Within HSE06, a neutral barium-site vacancy in trigonal BaSi$_{2}$ (27-atom simulation cell, Ba-rich chemical potentials) (remark: doubtful: it includes the strain energy of another functional's geometry) is found to have a formation energy E$_{f}$ of 2.7 eV.
The (11-20) surface plane of AlP$_{3}$ (space group No. 166) (film thickness 10.6 Å) was studied in HSE12 (remark: doubtful: it includes the strain energy of another functional's geometry), where its surface energy σ equals 0.7 J m-2.
The (100) surface of Zr2Sb (space group I4/mmm) (8.2 Å film) was studied in HSE06, where its density of states within about 0.2 eV of the Fermi energy equals 0.849 states/eV per atom.
Ca$_{2}$ScBiO$_{6}$ (space group No. 14) was studied in HSE06, where its calculated E$_{g}$^dir equals 4.097 eV.
S substituting for B in AlB2-type VB2 (space group P6/mmm) (1 in 16) was studied in PBEsol, where its density of states within about 0.4 eV of the Fermi energy equals 0.513 states/eV per atom.
Within PET-OMat-S (machine-learned potential), sulfur incorporated on the chlorine sublattice in Ba$_{4}$As$_{2}$ClI (space group No. 10) (sublattice concentration 1/4) is found to have a substitution energy of 1.3 eV.
A neutral phosphorus antisite on the indium site (next to 4 As) in In$_{2}$Al$_{5}$P$_{2}$As$_{5}$ (space group No. 8) (relative to the pure elements, supercell of 42 atoms) was studied in r²SCAN+SOC, where its formation energy E$_{f}$ equals 2.4 eV.
Within HSE06, Ta$_{9}$Pd$_{25}$Si$_{2}$ (space group No. 8) (near configuration) is found to have a density of states within about 0.4 eV of the Fermi energy of 0.356 states/eV per atom.
Within HSE06, CuInSn (space group No. 166) (remark: doubtful: it includes the strain energy of another functional's geometry) is found to have a ΔE$_{f}$ of 0.0 eV/atom.
Within r2SCAN, a neutral Bi vacancy (site 3 of 3) in Sc3Bi2Se (space group C2/m) (36-atom cell) is found to have a density of states within about 0.4 eV of the Fermi energy of 0.494 states/eV per atom.
SnGe5 (space group Cm) was studied in r2SCAN, where its a-axis lattice constant equals 15.33 angstrom, its lattice parameter b equals 4.102 angstrom and its cell parameter along the c axis equals 9.820 angstrom.
Within HSE06+D3(BJ), SnSb3Te6 (space group Cm) (remark: doubtful: it includes the strain energy of another functional's geometry) is found to have a ΔE$_{f}$ of -0.1 eV/atom.
Within r2SCAN, lead incorporated on the tin sublattice in Sn$_{2}$Si$_{3}$C$_{2}$Ge$_{3}$ (space group No. 5) (sublattice concentration 1/6) is found to have an a-axis lattice constant of 11.39 angstrom, a lattice parameter b of 5.277 angstrom, a cell parameter along the c axis of 8.241 angstrom, a ⟨d$_{NN}$⟩ at the dopant site of 2.384 angstrom and a volume change per atom of 0.585 %.
CuWO$_{4}$ (space group No. 14) was studied in r2SCAN (remark: not the ground state), where its mean atomic volume equals 11 Å^3/atom. In the lab, CuWO4 (P-1) shows a volume of 11.02 Å³/atom (diffraction).
Antimony incorporated on the titanium sublattice (site 2 of 4) in HfTi$_{4}$S$_{4}$Se$_{6}$ (space group No. 156) (Sb doping level: 6.25%) was studied in WC, where its density of states within about 0.4 eV of the Fermi energy equals 0.344 states/eV per atom.
Within mBEEF, a neutral Se vacancy (next to 3 Mn and 1 V) in MnVSe3 (space group Pm) (30-atom cell, from the pure elements) (remark: doubtful: it includes the strain energy of another functional's geometry) is found to have a formation energy E$_{f}$ of 1.1 eV.
Ti substituting for Nb (site 4 of 4) in TaNbN2 (space group P3m1) (25% Ti) was studied in LDA, where its density of states within about 0.4 eV of the Fermi energy equals 0.258 states/eV per atom.
The (100) surface of CaAgCuSi2 (space group I-4m2) (6.2 Å film) was studied in SCAN+rVV10, where its density of states within about 0.2 eV of the Fermi energy equals 0.308 states/eV per atom.
A neutral H interstitial in WC-type ZrSe (space group P-6m2) (54-atom cell) was studied in r²SCAN+rVV10, where its density of states within about 0.4 eV of the Fermi energy equals 0.191 states/eV per atom.
Lithium incorporated on the platinum sublattice in L12 MnPt$_{3}$ (space group No. 221) (sublattice concentration 1/24) was studied in PBEsol, where its a-axis lattice constant equals 3.863 angstrom, its mean distance between the dopant and its 12 nearest neighbours equals 2.704 angstrom and its volume change per atom equals -0.698 %.
Within MACE-MPA-0 (machine-learned potential), nickel incorporated on the arsenic sublattice (site 1 of 2) in Sc$_{4}$As$_{3}$Te (space group No. 194) (sublattice concentration 1/18) is found to have a substitution energy of 3.2 eV.
The (010) surface plane of LaVOSe$_{2}$ (space group No. 12) (film thickness 3.9 Å) was studied in SevenNet-l3i5 (machine-learned potential), where its surface energy σ equals 0.3 J m-2.
Within r2SCAN, niobium incorporated on the vanadium sublattice (next to 4 Pt and 10 V) in V$_{7}$Pt (space group No. 139) (sublattice concentration 1/28) is found to have an a-axis lattice constant of 4.235 angstrom, a cell parameter along the c axis of 12.02 angstrom, a mean distance between the dopant and its 14 nearest neighbours of 2.801 angstrom and a volume change per atom of 1.060 %.
Within PBEsol, MnFe$_{3}$Sn$_{2}$F$_{12}$ (space group No. 5) is found to have a magnetic moment of 0.9 μB per atom.